Simulation summary

Q: What does DFT-r2SCAN give for hexagonal In3Pt2RhLa3 (P-62m, No. 189)?
A: The CIE L* is 75, the a* (CIELAB colour) is 6, the CIE b* is 3 and the C* (CIELAB color) is 7.

Q: What does DFT-r2SCAN give for trigonal OsMgPbO6 (P312, No. 149)?
A: The calculated band gap is 0.00 eV.

Task: estimate the DFT-r2SCAN result for cubic Ga2CaO4 (Fd-3m, No. 227).
Answer: V/N 11.7 Å^3/atom
In experiments on Ga2CaO4 (P21/c), the volume is 13.29 Å³/atom (diffraction).

Task: estimate the r2SCAN+U result for monoclinic TiCeO3Br (C2/m, No. 12).
Answer: average Bader volume of Ce 18.9 Å³, average Bader volume of Ti 7.1 Å³, average Bader volume of O 14.3 Å³ and average Bader volume of Br 34.6 Å³

Task: estimate the DFT-r2SCAN result for monoclinic Zn2RuLa (P21/m, No. 11).
Answer: ⟨q_Bader⟩(La) 1.27 e, ⟨q_Bader⟩(Ru) -0.95 e and ⟨q_Bader⟩(Zn) -0.16 e

Q: What does DFT-r2SCAN give for Na2(H2SeO3)(SeO4)·H2O (Cmc21)?
A: The c-axis hole effective mass is 2.9 m0, the hole effective mass along [010] is 4.2 m0 and the effective hole mass parallel to a is 5.7 m0.

Task: estimate the r2SCAN+rVV10 result for C19H16ClNO3 (P21).
Answer: Vzz at the N nucleus -2.51 ×10²¹ V/m², electric field gradient asymmetry η at the nitrogen nucleus 0.13, abs(CQ) for N 1.24 MHz, highest N NQR frequency 0.970 MHz, Vzz at the Cl nucleus 34.7 ×10²¹ V/m² and electric field gradient asymmetry η at the chlorine nucleus 0.11

Task: estimate the DFT-r2SCAN result for monoclinic MnBiS2Br (C2/m, No. 12).
Answer: electron band mass 0.50 m0

Q: What does r2SCAN+rVV10 give for orthorhombic C15H16N4O4 (C2221, No. 20)?
A: The electron effective mass me* along the c direction is 1.8 m0 and the a-axis electron effective mass is 6.2 m0.

Task: estimate the DFT-r2SCAN result for orthorhombic Al2MnGe (Cmcm, No. 63).
Answer: elastic constant C11 209 GPa, elastic constant C12 86.3 GPa, elastic constant C13 30.2 GPa, elastic constant C22 190 GPa, elastic constant C23 19.5 GPa and elastic constant C33 234 GPa

Task: estimate the DFT-r2SCAN result for orthorhombic Pt3Sr4Si (Pmm2, No. 25).
Answer: average Bader volume of Sr 20.8 Å³, average Bader volume of Pt 36.1 Å³ and average Bader volume of Si 29.2 Å³

Task: estimate the r2SCAN+rVV10 result for tetragonal C8H24FeN2Se10Sn4 (I-4, No. 82).
Answer: average Bader volume of N 7.3 Å³, average Bader volume of H 6.3 Å³, average Bader volume of Fe 14.5 Å³, average Bader volume of Sn 21.2 Å³, average Bader volume of C 9.3 Å³ and average Bader volume of Se 39.6 Å³

Q: What does DFT-r2SCAN give for ZrTi2Cu2Zn2 (C2/m)?
A: The enthalpy of formation is -0.15 eV atom⁻¹.

Q: What does DFT-r2SCAN give for monoclinic Ga4V3Hf2 (P21/c, No. 14)?
A: The V/N is 16.2 Å^3/atom.

Task: estimate the DFT-r2SCAN result for MnIr2Zn (Fm-3m).
Answer: largest local spin moment inside an integration sphere 3.49 Bohr magnetons

Task: estimate the DFT-r2SCAN result for monoclinic InZnCa4 (C2/c, No. 15).
Answer: abs(CQ) for In 123 MHz and highest In NQR frequency 19.0 MHz

Q: What does DFT-r2SCAN give for monoclinic CuNi2Ca4C5 (C2/m, No. 12)?
A: The unscreened plasma energy of the conduction electrons is 2.34 eV, the minimum Drude plasma frequency over polarization directions is 1.62 eV, the lowest bulk plasmon energy is 11.69 eV, the αs (opaque sample) is 66 %, the visible light transmittance of a 10 nm film is 51 % and the width of the hyperbolic frequency range is 0.00 eV.

Q: What does DFT-r2SCAN give for La2PdInO6 (P21/c)?
A: The Vzz at the La nucleus is -10.9 ×10²¹ V/m², the electric field gradient asymmetry η at the lanthanum nucleus is 0.20, the abs(CQ) for La is 54.5 MHz, the highest La NQR frequency is 11.6 MHz, the Vzz at the In nucleus is -10.8 ×10²¹ V/m² and the electric field gradient asymmetry η at the indium nucleus is 0.68.

Q: What does r2SCAN+rVV10 give for triclinic C22H27CoO6Ti (P1, No. 1)?
A: The V/N is 9.4 Å^3/atom.

Task: estimate the DFT-r2SCAN result for monoclinic Mn2NaS4 (P2/m, No. 10).
Answer: first-neighbor distance r(Mn–S) 2.34 Å and first-neighbor distance r(Na–S) 2.87 Å

Q: What does DFT-r2SCAN give for triclinic Mo4V5Nb2 (P-1, No. 2)?
A: The plasma energy is 5.41 eV, the root mean square (RMS) electron velocity on the Fermi surface is 4.11 ×10⁵ m/s, the ρ·λ is 7.77 ×10⁻¹⁶ Ω m², the minimum plasma frequency is 4.80 eV, the plasma frequency along the direction where it is highest is 5.96 eV and the ρ × λ (best axis) is 6.20 ×10⁻¹⁶ Ω m².

Task: estimate the r2SCAN+rVV10 result for triclinic Se2F (P1, No. 1).
Answer: ⟨q_Bader⟩(Se) 0.34 e and ⟨q_Bader⟩(F) -0.69 e

Q: What does DFT-r2SCAN give for triclinic Y2BaSi2O7F2 (P-1, No. 2)?
A: The elastic constant C11 is 142 GPa, the elastic constant C12 is 52.1 GPa, the elastic constant C13 is 74.9 GPa, the elastic constant C22 is 179 GPa, the elastic constant C23 is 71.4 GPa and the elastic constant C33 is 187 GPa.

Task: estimate the DFT-r2SCAN result for PtRuO4 (P21/c).
Answer: elastic constant C11 355 GPa, elastic constant C12 233 GPa, elastic constant C13 198 GPa, elastic constant C22 315 GPa, elastic constant C23 211 GPa and elastic constant C33 472 GPa